Calculated properties

Crystal & Symmetry & Case & Theory & Remark & Result & measured \\
\hline
Sr$_{2}$GaNbO$_{6}$ & No. 87 & - & hybrid DFT (HSE06) & - & theoretical bandgap 5.1 eV & band gap = 3.8 eV (powder, diffuse reflectance) \\
Hg6TaTe4F9 & R3 & - & hybrid DFT (HSE06) & - & theoretical bandgap 3.6 eV & - \\
KOCN & P-3m1 & - & hybrid DFT (HSE06) & - & theoretical bandgap 5.7 eV & - \\
Li$_{2}$MgH$_{4}$ & No. 55 & - & DFT (r2SCAN) & - & net spin moment 0.0 μB per atom & - \\
Ti$_{2}$VFe$_{4}$Al & No. 123 & - & phonons alone in PBEsol, at 300 K & - & electron λ$_{mfp}$(300 K) 42.0 nm & - \\
KSb$_{4}$O$_{6}$Br & No. 191 & - & r2SCAN+rVV10 & - & net spin moment 0.0 μB per atom & - \\
La$_{2}$Bi$_{3}$Te$_{3}$I$_{9}$ & No. 8 & - & HSE06 with spin-orbit coupling & - & HSE06 lowest direct band gap minus fundamental band gap, both including spin–orbit coupling 0.03 eV & - \\
La4O5F2 & R-3m & - & DFT (r2SCAN) & - & net spin moment 0.0 μB per atom & - \\
Rb2SbP & P212121 & temperature: 300 & Boltzmann equation in PET-MAD, on a structure that the potential relaxed and DFT didn't & - & mean LTC at 300 K (phonon Boltzmann equation, machine-learned force field) 0.56 W/mK; largest principal value of the lattice thermal conductivity tensor at 300 K (machine learning interatomic potential, phonon BTE) 0.70 W/mK; smallest eigenvalue of κ$_{lat}$ (ML potential, phonon BTE, T = 300 K) 0.45 W/mK; ratio of largest to smallest principal lattice thermal conductivity at 300 K from the phonon Boltzmann equation with a machine-learnt potential 1.58; orientation-averaged phonon thermal conductivity at 300 K excluding phonon-isotope scattering (BTE with MLIP force constants) 0.56 W/mK; mean relative phonon linewidth at 300 K (BTE, machine-learning potential) 3.6 % & - \\
Th$_{3}$Pa$_{2}$Sb$_{4}$ & No. 193 & - & r2SCAN+rVV10 & the magnetic order is undecided & maximum local magnetic moment 0.68 μB; magnetization 0.00 T; magnitude of the spin polarisation P at the Fermi energy 0.0 %; energy by which FM order is favored over the best competing order -2 meV per magnetic atom & - \\
Cs$_{2}$HfF$_{6}$ & No. 225 & - & DFT (r2SCAN) & - & net spin moment 0.0 μB per atom & - \\
InSnSbO6 & P312 & - & DD-r2SCANH with spin-orbit coupling & - & theoretical bandgap 4.3 eV & - \\
KAgPo & No. 129 & - & hybrid DFT (HSE06) & - & theoretical bandgap 0.8 eV & - \\
LiSrGaN$_{2}$ & No. 10 & - & DD-r2SCANH with spin-orbit coupling & - & minimum direct energy gap less the fundamental gap with the dielectric-dependent hybrid DD-r²SCANH 0.00 eV & - \\
TaB & No. 141 & - & DFT (r2SCAN) & - & D$_{calc}$ 14.18 g/cm³; decomposition energy ΔE$_{d}$ (compound minus competing phases) 22 meV/atom; cohesive energy 7.94 eV per atom; total density of states (TDOS) at E$_{F}$ 0.22 per eV per atom & TaB (orthorhombic, Cmcm): density = 14.19 g/cm³ (theoretical density from lattice) \\
alpha-MoO$_{3}$·H$_{2}$O & - & - & r2SCAN+D4 & - & volume per atom 11 Å^3/atom & - \\